Calculated properties

Within rVV10, cubic ZnN [F-43m, No. 216] is found to have a density of states within about 0.4 eV of the Fermi energy of 0.767 states/eV per atom.
tetragonal Hg5AuCu2 [I4/mmm, No. 139] was studied in PBEsol, where its density of states within about 0.4 eV of the Fermi energy equals 0.316 states/eV per atom and its highest zone-center phonon frequency of the computed cell equals 152.1 cm-1.
orthorhombic NbV3Ni8 [Immm, No. 71] (+1% biaxial strain in the (001) plane) was studied in HSE06, where its density of states within about 0.4 eV of the Fermi energy equals 0.369 states/eV per atom, its energy difference ΔE with respect to the unstrained lattice equals 3.277 meV per atom and its half-trace of the in-plane stress tensor (compression negative) equals 4.364 GPa.
orthorhombic ordered TiW0.5Mo0.5SSe3 [Pmm2, No. 25] was studied in v2-sregTM, where its density of states within about 0.4 eV of the Fermi energy equals 0.536 states/eV per atom.
Sn3STe2Se3 [P1] was studied in rVV10, where its density of states within about 0.4 eV of the Fermi energy equals 0.382 states/eV per atom, its highest zone-center phonon frequency of the computed cell equals 240.6 cm-1 and its mixing energy relative to Sn3SSe5 and Sn3STe5 in the R3 structure equals 15.16 meV per atom.
tetragonal Ta3MoV2C6 [P4mm, No. 99] was studied in PBEsol, where its density of states within about 0.4 eV of the Fermi energy equals 0.479 states/eV per atom, its Voigt–Reuss–Hill shear modulus equals 214.1 GPa, its E_VRH equals 529.0 GPa, its elastic stiffness coefficient c11 equals 611.2 GPa, its elastic stiffness coefficient c12 equals 253.1 GPa and its elastic stiffness coefficient c13 equals 135.2 GPa.
Within WC, tetragonal Co2B [I4/mcm, No. 140] is found to have a density of states within about 0.4 eV of the Fermi energy of 1.044 states/eV per atom, a spin polarisation of the electronic states near the Fermi level of -49.44 % and a highest spin moment of any atom of 1.011 Bohr magnetons. Measurements on Co2B (I4/mcm) find an ordered moment of 0.76 μB (tetragonal I4/mcm, for Co, magnetization).
orthorhombic ordered Ba0.5Sr0.5Ru2P2 [Cmmm, No. 65] was studied in MS-B86bl, where its density of states within about 0.4 eV of the Fermi energy equals 0.350 states/eV per atom.
Within r2SCAN+SOC, Ge13C [I-4m2] (+2% biaxial strain in the (001) plane) is found to have a density of states within about 0.4 eV of the Fermi energy of 0.085 states/eV per atom.
Within HISS, orthorhombic ZrNb3Ti4Ge4 [Amm2, No. 38] is found to have a density of states within about 0.4 eV of the Fermi energy of 0.480 states/eV per atom.
Within r2SCAN, monoclinic TaAsO [P2_1/c, No. 14] is found to have a density of states within about 0.4 eV of the Fermi energy of 0.332 states/eV per atom.
Within WC, CsCl-type RuSi [Pm-3m] is found to have a density of states within about 0.4 eV of the Fermi energy of 0.164 states/eV per atom.
W3NbMo2Ru3Ni3 [P-1] was studied in LDA (remark: doubtful: the average over energy may be far from the value at the Fermi level itself, and can even change the other way), where its density of states within about 0.4 eV of the Fermi energy equals 0.675 states/eV per atom.
tetragonal ordered Ca3Mg0.5Cd1.5In0.5Ga0.5 [I4mm, No. 107] was studied in r2SCAN, where its density of states within about 0.4 eV of the Fermi energy equals 0.567 states/eV per atom, its highest zone-center phonon frequency of the computed cell equals 207.5 cm-1 and its mixing energy relative to Ca6MgCd3Ga2 and Ca6MgCd3In2 in the I4mm structure equals 5.447 meV per atom.
Within r2SCAN, monoclinic Sc3HfNb2P6 [C2/m, No. 12] is found to have a density of states within about 0.4 eV of the Fermi energy of 0.377 states/eV per atom.
cubic DyPtBi [F-43m, No. 216] was studied in HSE06, where its density of states within about 0.4 eV of the Fermi energy equals 1.328 states/eV per atom, its spin polarisation of the electronic states near the Fermi level equals -97.82 % and its highest spin moment of any atom equals 4.996 Bohr magnetons.
Within rVV10, monoclinic PdTeSe [P2_1/c, No. 14] (+1.6% uniaxial strain along [010]) is found to have a density of states within about 0.4 eV of the Fermi energy of 0.599 states/eV per atom, an energy difference ΔE with respect to the unstrained lattice of 0.927 meV per atom and an axial stress under uniaxial loading (tensile positive) of 0.680 GPa.
θ-Al2Cu [I4/mcm, No. 140] was studied in OFR2, where its density of states within about 0.4 eV of the Fermi energy equals 0.337 states/eV per atom.
Within TPSS, orthorhombic TiWGe2Si2 [F222, No. 22] is found to have a density of states within about 0.4 eV of the Fermi energy of 0.350 states/eV per atom.
NbReMo2Se8 [Pmm2] was studied in r2SCAN+D3(BJ), where its density of states within about 0.4 eV of the Fermi energy equals 0.397 states/eV per atom.
Within PBEsol, TaRu3 [Pm-3m] is found to have a density of states within about 0.4 eV of the Fermi energy of 1.105 states/eV per atom and a highest zone-center phonon frequency of the computed cell of 237.0 cm-1.
Within BEEF-vdW, trigonal ordered PtSe1.2Te0.8 [P3m1, No. 156] is found to have a density of states within about 0.4 eV of the Fermi energy of 0.369 states/eV per atom.
Within PBEsol, Zr2Ta2SiGe [Imma] (+2% biaxial strain in the (001) plane) is found to have a density of states within about 0.4 eV of the Fermi energy of 0.467 states/eV per atom, an energy difference ΔE with respect to the unstrained lattice of 15.82 meV per atom and a half-trace of the in-plane stress tensor (compression negative) of 6.714 GPa.
Within HSE06, Zn3Al [P-1] is found to have a density of states within about 0.4 eV of the Fermi energy of 0.256 states/eV per atom.